Calculations on orthorhombic KAgAlF₅ (space group Pmmm, #47) (+1.12% shear strain between [001] and [100]) with rSCAN yield a calculated bandgap energy of 3.72 eV.
Calculations on hexagonal Mn₅Sn₃ (space group P6₃/mcm, #193) with WC yield a calculated bandgap energy of 0.00 eV.
With DFT-r2SCAN, we obtain for In2Al4AsPSb4 (space group P3m1) (on the lattice of Ga2Al4AsPSb4) (remark: doubtful: so small a gap may close between the k-points) a calculated bandgap energy of 0.03 eV.
Calculations on monoclinic ordered GaAs₀.₂₅Sb₀.₅P₀.₂₅ (space group Pm, #6) (on the lattice of In4AsSb2P) with DFT-PBEsol yield a calculated bandgap energy of 0.00 eV.
With WC, we obtain for trigonal InAsO₄ (indium(III) arsenate) (space group P3₁21, #152) a calculated bandgap energy of 2.41 eV.
Experimentally, HfSiO4 (amorphous) at ambient pressure has a band gap of 6.0 eV. With DFT-HSE06, we obtain for tetragonal HfSiO₄ (hafnium orthosilicate) (space group P4̄2₁m, #113) (at 10 GPa) a calculated bandgap energy of 4.88 eV.
Calculations on orthorhombic H₂TeO₄ (metatelluric acid) (space group P2₁2₁2₁, #19) (-1.5% biaxial strain in the (001) plane) with PBE0@PBE yield a calculated bandgap energy of 4.29 eV.
With DFT (LDA), we obtain for monoclinic Ge₃C (space group P2/m, #10) (+2.4% biaxial strain in the (001) plane) a calculated bandgap energy of 0.00 eV.
In experiments on HgI (I4/mmm), the band gap is 2.37 eV (at 300 K, by optical absorption, on a single crystal). With r²SCAN+D3(BJ), we obtain for moschelite (mercury(I) iodide) (-0.75% uniaxial strain along [100]) a calculated bandgap energy of 1.74 eV.
Calculations on monoclinic GeSiN₂O (space group Cm, #8) (-1% biaxial strain in the (001) plane) with DFT (LDA) yield a calculated bandgap energy of 3.64 eV.
With DFT-PBEsol, we obtain for trigonal CaCd₂AsBi (space group P3m1, #156) a calculated bandgap energy of 0.00 eV.
Experimentally, GaTaO4 (P2/c) has a band gap of 4.61 eV (powder, diffuse reflectance). With GLLB-SC, we obtain for tetragonal GaTaO₄ (gallium orthotantalate) (space group I4₁/amd, #141) a calculated bandgap energy of 6.27 eV.
With revPBE, we obtain for trigonal YGaAl₂N₄ (space group P3m1, #156) (on the lattice of InGaAl2N4) a calculated bandgap energy of 2.17 eV.
With DFT-r2SCAN, we obtain for CoAuSi2 (space group Pmn21) a calculated bandgap energy of 0.00 eV.
With PBE+U, we obtain for orthorhombic InCrO₃ (space group Pna2₁, #33) (spins alternating (001) planes) a calculated bandgap energy of 1.87 eV.
Calculations on CdGa2GeN4 (space group I-4) with HSE06@PBE yield a calculated bandgap energy of 2.07 eV.
Calculations on trigonal AlBN₂ (space group P3m1, #156) (-1.2% biaxial strain in the (0001) plane) with DFT (LDA) yield a calculated bandgap energy of 3.87 eV.
With r²SCAN+rVV10, we obtain for trigonal In₃P₂Sb (space group P3m1, #156) a calculated bandgap energy of 0.00 eV.
Calculations on BiMoN3 (space group P4mm) with DFT-PBE yield a calculated bandgap energy of 0.00 eV.
Calculations on Cd3ZnSe4 (space group P3m1) (+1.5% uniaxial strain along [11-20]) with PW91 yield a calculated bandgap energy of 0.65 eV.
As measured, BaTi0.5Zr0.5O3 (alloy, Pm-3m) has a band gap of 3.3 eV (diffuse reflectance). With r²SCANh, we obtain for tetragonal ordered BaTi₀.₅Zr₀.₅O₃ (space group P4/mmm, #123) a calculated bandgap energy of 3.45 eV.
Calculations on Ba2RuSnO6 (space group P4/mmm) with DFT-PBE yield a calculated bandgap energy of 0.00 eV.
Calculations on trigonal Sn₅C (space group P3m1, #156) with DFT-PBEsol yield a calculated bandgap energy of 0.00 eV.
With r²SCAN0, we obtain for YSc2AlN4 (space group P2/m) a calculated bandgap energy of 2.38 eV.
In experiments on GaP0.4As0.6 (alloy, F-43m), the band gap is 1.91 eV (300 K). Calculations on monoclinic ordered GaP₀.₄As₀.₆ (space group Cm, #8) with PBE0@PBE yield a calculated bandgap energy of 2.44 eV.
Experimentally, RbBr (Fm-3m) has a band gap of 7.4 eV (rocksalt). Calculations on rock-salt rubidium bromide (space group Fm3̄m, #225) with GW (G0W0@PBE) yield a calculated bandgap energy of 6.63 eV.
Calculations on trigonal ordered In₀.₇₅Ga₀.₂₅Se (space group P3m1, #156) (+1% uniaxial strain along [11-20]) with HSE06@PBE yield a calculated bandgap energy of 0.88 eV.
Experimentally, BN (hexagonal, P63/mmc) at ambient pressure has a band gap of 6.4 eV (approximate). With HSE06@PBE, we obtain for h-boron nitride (at 2 GPa) a calculated bandgap energy of 4.58 eV.
With DFT-PBE, we obtain for trigonal ordered Ta₁.₅Nb₁.₅RuC₂ (space group P3̄m1, #164) (-2% uniaxial strain along [1-100]) a calculated bandgap energy of 0.00 eV.
Calculations on orthorhombic Sc₂PbZrO₆ (space group Pmn2₁, #31) (+4.5% uniaxial strain along [100]) with r²SCAN+rVV10 yield a calculated bandgap energy of 3.57 eV.
Calculations on orthorhombic InGaAlAs₃ (space group Imm2, #44) with DFT-HSE06 yield a calculated bandgap energy of 1.33 eV.
With PBEsol+D3, we obtain for monoclinic RbCuH₂O₂ (space group C2, #5) a calculated bandgap energy of 2.28 eV.